First-principles data

Crystal, Symmetry, Method, Result, experiment
Sr2Mn2O5, Amm2, r2SCAN+U, maximum on-site magnetic moment 3.49 μB; spontaneous magnetization 0.00 T; magnetic energy difference ΔE = E_other − EFM (lowest-energy other order) -156 meV per magnetic atom, "Sr2Mn2O5 (Pbam): ordered moment 3.44 μB (for Mn, at 20 K, by neutron diffraction, on a powder)"
CsV2AsO8, P-3, r²SCAN, volumetric mass density 3.76 g cm⁻³; E_hull (compound itself excluded from the hull) 14 meV atom⁻¹; cohesion energy 5.13 eV/atom, -
Sc3SiC, P4/mbm, PBE, formation energy from the elements -0.7 eV/atom, -
Sr2ThAs2Te, P-3m1, HSE06, computed band gap 1.1 eV, -